According to r2SCAN, from the optical spectrum, Ga8Se (I4/mmm) has a free-carrier plasma frequency ωp of 7.66 eV. At the r2SCAN+rVV10 level, Sr2SiS4 (P21) shows a V/N of 24 Å³ per atom. At the r2SCAN level, YAlSe3 (Pnma) shows a ΔHf of -1.5 eV/atom. According to r2SCAN, Ba2Cu2ThS5 (C2/m) has a ΔHf of -1.8 eV/atom. At the r2SCAN level, Ho2Al3Si2 (C2/m) shows a bulk modulus B0 of 95 GPa. According to PBEsol, on the structure from r2SCANh, of the electrons alone, at long wavelengths, ordered BeSiAs0.5P1.5 (C2) has a PBEsol refractive index of 3.158 and a birefringence at the GGA-PBEsol level of 0.040. At the r2SCAN+U level, Lu2V2O7 (P-1) shows a calculated minimum direct energy gap of 0.79 eV. At the r2SCAN+rVV10 level, RbPO3 (P21/c) shows a V/N of 16 Å³ per atom. As measured, RbPO3 (P21/c) has a volume of 16.50 Å³/atom (diffraction). At the r2SCAN level, Li7In2 (P-3m1) shows a plasma energy ħω_p (r2SCAN) of 5.65 eV, a r2SCAN resistivity of a square wire of width 8 nm at 300 K of 31.5 uOhm cm, a ρph(77 K) from Ziman's resistivity formula of 3.64 uOhm cm, a Drude momentum relaxation time at T = 300 K calculated with r²SCAN of 7.1 fs, a phonon-limited temperature coefficient of resistivity α (r2SCAN, 300 K) of 0.370 % per K and a ratio of the largest to the smallest principal resistivity calculated with r2SCAN of 1.34. At the r2SCAN, harmonic level, RbSc(SeO3)2 (P63mc) shows a lowest zone-center optical phonon frequency from r2SCAN (imaginary modes shown as negative) of 40 cm⁻¹, a highest optical phonon frequency at the Gamma point calculated with r2SCAN without LO/TO splitting of 920 cm⁻¹, a lowest phonon frequency at cell-doubling wave vectors from r2SCAN (negative values denote imaginary modes) of 25 cm⁻¹, a r2SCAN most negative phonon frequency (0 if no imaginary modes) of 0 cm⁻¹, a r²SCAN maximum phonon frequency ω_max of 920 cm⁻¹ and a first moment of the normalized r2SCAN phonon density of states of 332 cm⁻¹. According to an independent-particle absorption spectrum (r2SCAN, shifted to HSE06's gap), Al2Te5 (C2/m) has a calculated optical absorption edge minus bandgap of 0.49 eV, a Δn(589 nm) of 4.023 and a RI at 589 nm of 5.34. According to r2SCAN, BeGeN2 (Pna2_1) has a magnetic moment of 0.0 μB/atom. At the Boltzmann equation in r2SCAN+rVV10 level, Hg2CdTe2Se (Cmc2_1) shows a mean ratio of phonon line width to phonon frequency at 300 K (DFT-BTE, r2SCAN) of 8.10 %. At the r2SCAN level, C14 Laves phase NbFe2 (P6_3/mmc) shows a calculated band gap of 0.0 eV. According to r2SCAN, Cu3In (P6_3/mmc) has a width of the energy window where the principal components of Re ε differ in sign of 0.00 eV, a C* of 28, a CIELAB lightness of 81, a CIE a* of 22, a colour coordinate b* of 16 and a minimum plasma energy over polarizations of 8.17 eV. According to r2SCAN, θ-TaN (P-6m2) has a modulus of elasticity in shear of 258.1 GPa and an E-modulus of 625 GPa. Measurements on TaN (hexagonal) find a Young's modulus of 590 GPa. At the r2SCAN level, Sc2In (P63/mmc) shows a ΔHf of -0.5 eV/atom. According to r2SCAN, RbLiMoO4 (Cc) has a ΔHf of -2.3 eV/atom. According to AMSET without the carriers' screening of phonons (r2SCAN's bands fitted to HSE06's, with spin-orbit coupling), LiInS2 (Pna21) has a μe (AMSET, 600 K) of 28 cm²/Vs, a maximum n-type power factor at 600 K (AMSET) of 2.7 μW/(cm K²), a thermoelectric power from AMSET for 10¹⁹ electrons/cm³ at 600 K of -244 uV/K, a maximum n-type thermoelectric figure of merit at 600 K for an assumed κL of 0.14, an AMSET electron mobility along the second-best axis at 600 K of 28 cm²/Vs and an electron POP scattering rate at 600 K (undoped crystal) of 165.7 per ps. At the G0W0 with spin-orbit coupling level, ordered In0.875Al0.125As (F-43m) shows a calculated band gap of 0.6 eV. According to r2SCAN+rVV10, MgZn3O4 (Cm) has a maximum acousto-optic figure of merit M2 for longitudinal waves of 0.89 10⁻¹⁵ s³/kg, a maximum n⁷p²/(ρv) for Brillouin scattering of 18.5 10⁻⁹ m² s/kg, a dn_avg/dP of -2.15 10⁻³ per GPa and a max. stress optical coefficient (SOC) of 4.80 per TPa. According to Meep, on r2SCAN, Sr2ScCrAsO3 (P4/nmm) has a dense L/S contrast of the mask of 99.8 % and a mask-induced best-focus difference between two pitches of 8.6 nm. According to PBEsol, Nb4O5 (P4_2/nmc) has a calculated band gap of 0.0 eV. According to r2SCAN+rVV10, Y3Si2 (P4/mbm) has a density ρ of 4.53 g/cm^3, an E_compound − E_competing phases of 28 meV atom⁻¹, an atomisation energy per atom of 5.33 eV/atom and a N(EF) of 0.50 per eV per atom. At the r2SCAN level, the CaNi2Al(3 3 1) surface (Fm-3m) (spin-restricted) shows a surface formation energy of 0.6 J m-2. According to HSE06, GeSb4Se4 (P-3m1) (remark: without spin-orbit coupling) has a calculated band gap of 0.0 eV. According to Boltzmann equation in r2SCAN+rVV10, with As's mass set to 121.8, BiAsTe3 (R3m) (temperature: 300, mass of: As, mass: 121.8) (remark: relaxed again to a volume 9% larger than its try's) has a mean relative phonon linewidth at 300 K (BTE, r2SCAN, one element's mass changed) of 12.96 %. According to HSEsol, Cs2Te3 (Pnma) has a magnetic moment of 0.0 μB/atom. According to r2SCAN, Ti3Ru (Immm) has a bulk modulus B0 of 156 GPa. According to r2SCAN, Sc2CdN (Cmcm) has a ΔHf of -1.2 eV/atom. According to r2SCAN, Bi3InO6 (R-3) has a density ρ of 8.41 g/cm^3, an E_compound − E_competing phases of 59 meV atom⁻¹ and an atomisation energy per atom of 4.00 eV/atom. At the HSE06 level, Ag2GaBTe4 (I-4) shows a ΔHf of -0.2 eV/atom.